Calculated properties

r²SCAN gives ordered Cd<sub>0.75</sub>Zn<sub>0.25</sub>Se [R3m, rhombohedral] a volume of 27.3 Å³ per atom. PBEsol predicts that Ag8Al3Ga3 [Pm] (Pm order with 58% unlike pairs) has a volume of 16.4 Å³ per atom. PET-OMat-S+D3(BJ) (machine-learned potential) gives ZrTi<sub>2</sub>Pt<sub>2</sub>NiGe<sub>3</sub> [P1, triclinic] (P1 configuration, 56% heteroatomic pairs) a volume of 17.1 Å³ per atom. SG4 gives In2AlBN4 [R3m] a volume of 11.7 Å³ per atom. BEEF-vdW gives SnAg<sub>2</sub>SbBi<sub>2</sub> [Cm, monoclinic] a volume of 29.3 Å³ per atom. SevenNet-l3i5 (machine-learned potential) gives NpNi<sub>2</sub>Si<sub>2</sub> [I4/mmm, tetragonal] (remark: not the ground state) a volume of 14.7 Å³ per atom. r²SCAN gives Cu2ZnGeTe4 [C2] a volume of 27.2 Å³ per atom. As measured, SiO2 (P41212) has a volume of 14.27 Å³/atom (diffraction). PET-OMat-S (machine-learned potential) gives low cristobalite (silicon(IV) oxide) a volume of 15.3 Å³ per atom.